DFT results

| Compound | Symmetry | Case | expt. | Theory | Remark | Result |
|---|---|---|---|---|---|---|
| Sc2O2S (scandium oxysulphide) | P-3m1, #164 | - | - | DFT-PBEsol | - | bulk modulus K 149 GPa |
| KLaSn2O6 | Imm2, #44 | at the lattice parameters of KLaTi2O6 | - | GW (G₀W₀@PBEsol) | - | calculated E_g 4.92 eV |
| stannite Cu2HgSnS4 | - | under uniaxial strain of -1% in the [110] direction | - | DFT-r2SCAN | without LO-TO splitting | highest phonon wavenumber at q = 0 (without LO–TO splitting) 345 cm^-1 |
| Pb3SnO6 | R-3 | - | - | MACE-MPA-0+D3(BJ) (machine-learned potential) | without LO-TO splitting | highest phonon wavenumber at q = 0 (without LO–TO splitting) 644 cm^-1 |
| Cd2SiS4 | I-42m | - | - | DFT-r2SCAN | - | a 5.978 Å; lattice constant c 9.706 Å; density 3.650 g/cm^3; average nearest-neighbor distance 2.248 Å |
| MgLi2SiSe4 | Pmn21, #31 | - | - | DFT-HSE06 | without LO-TO splitting | highest phonon wavenumber at q = 0 (without LO–TO splitting) 450 cm^-1 |
| Cu2CaGeTe4 | I-42m, #121 | - | - | DFT (LDA) | - | average volume per atom 29.1 Å^3/atom |
| MgHg2TeSSe | P21, #4 | - | - | DFT-HSE06 | - | calculated E_g 1.28 eV |
| zinc metasilicate ilmenite | - | under uniaxial strain of -1.5% in the [1-100] direction | unstrained ZnSiO3 (C2/c): volume 11.05 Å³/atom (diffraction) | DFT-r2SCAN | - | average volume per atom 8.9 Å^3/atom |
| TiPd2 | I4/mmm, #139 | under uniaxial strain of -3% in the [001] direction, other dimensions fixed | - | MEAM (force field) | - | lowest Γ-point phonon frequency excluding acoustic modes (imaginary reported as negative) 180.0 cm^-1 |
| Cu6SnWSe4S4 | Imm2, #44 | - | - | PET-MAD-S 1.6 (machine-learned potential) | - | bulk modulus K 56 GPa |
| BaSi2 | P6/mmm | +0.5% uniaxial strain along [11-20] | - | MACE-MPA-0 (machine-learned potential) | - | lowest Γ-point phonon frequency excluding acoustic modes (imaginary reported as negative) -95.48 cm^-1 |
| Ba2ZnCuAl6 | R-3m, #166 | - | - | PET-OMat-S (machine-learned potential) | - | average volume per atom 23.4 Å^3/atom |
| Al5PSb4 | I-4, #82 | - | - | DFT-PBEsol | - | hole conductivity effective mass (directional harmonic mean) 0.231 m0; VRH shear modulus G 31.37 GPa; VRH-averaged elastic modulus E 79.97 GPa; elastic stiffness c11 94.73 GPa; elastic stiffness c12 38.04 GPa |
| CsBiS2 | R-3m | - | - | vdW-DF2 | without LO-TO splitting | highest phonon wavenumber at q = 0 (without LO–TO splitting) 230 cm^-1 |
| HfSn5Se12 | C2, #5 | - | - | DFT-PBEsol | - | average volume per atom 33.0 Å^3/atom |
| InGa5As3Sb3 | P3m1, #156 | (0001) in-plane biaxial strain of +1.6% | - | PET-MAD-S 1.6 (machine-learned potential) | without LO-TO splitting | highest phonon wavenumber at q = 0 (without LO–TO splitting) 258 cm^-1 |
| Hf2ZrTiS8 | Pm, #6 | - | - | rVV10 | doubtful: the cell and its end members may not have kept one structure | energy relative to the composition-weighted average of HfZrS4 and HfTiS4 in their P2/m forms 6.482 meV atom⁻¹ |
| MgVO3 | Cmcm, #63 | - | - | evGW0@r2SCAN | - | calculated E_g 3.85 eV |
| MgZn5S2Se2Te2 | P1 | - | - | r2SCAN+D4 | doubtful | hole conductivity effective mass (directional harmonic mean) 0.345 m0 |
| MgAs2 | I4122, #98 | - | - | HLE17 | - | electron effective mass 0.22 m0 |
| SnPb3 | Pm-3m, #221 | - | - | WC | doubtful: it includes the strain energy of another functional's geometry | mixing energy relative to Pb and Sn in the Fm-3m structure 9.991 meV atom⁻¹ |
| AgAuBr2Cl2 | P-1, #2 | - | - | r2SCAN+D3(BJ) | without LO-TO splitting | highest phonon wavenumber at q = 0 (without LO–TO splitting) 337 cm^-1 |
| CsRb2InBr3Cl | Pm, #6 | (001) in-plane biaxial strain of -0.8% | - | sX-LDA | - | calculated direct gap E_g,dir 3.725 eV |